Computed values

EAM (force field) run on CrB-type CuZr (remark: doubtful: it relaxed to a cell whose proportions differ from the given one's by over 8%) finished: volume = 16.3 Å³ per atom
PBE+SOC run on rock-salt barium selenide finished: volume = 37.1 Å³ per atom; vs experiment: volume = 35.94 Å³/atom (diffraction)
GFN1-xTB (tight binding) run on beta-silicon nitride (P6_3/m, hexagonal), +2% strain applied along the [1-100] axis finished: volume = 11.4 Å³ per atom; vs experiment: unstrained Si3N4 (P63/m): volume = 10.39 Å³/atom (200 K, diffraction)
DFT-LDA run on TaSSe (P63mc) finished: volume = 19.6 Å³ per atom
SevenNet-l3i5+D3(BJ) (machine-learned potential) run on zirconium(IV) chloride (P2/c, monoclinic) finished: volume = 27.7 Å³ per atom; vs experiment: volume = 27.82 Å³/atom (diffraction)
PBE+D3(BJ) run on SnMoS4 (P-6m2, hexagonal) finished: volume = 19.4 Å³ per atom
PET-OMAD-S (machine-learned potential) run on TiAl3-type TaGa3, biaxially strained by -1% in the (001) plane finished: volume = 15.2 Å³ per atom; vs experiment: unstrained TaGa3 (I4/mmm): volume = 16.05 Å³/atom (diffraction)
GGA-PBE run on bismuth scandate (Pmm2, orthorhombic) finished: volume = 15.3 Å³ per atom; vs experiment: BiScO3 (C2): volume = 13.73 Å³/atom (diffraction)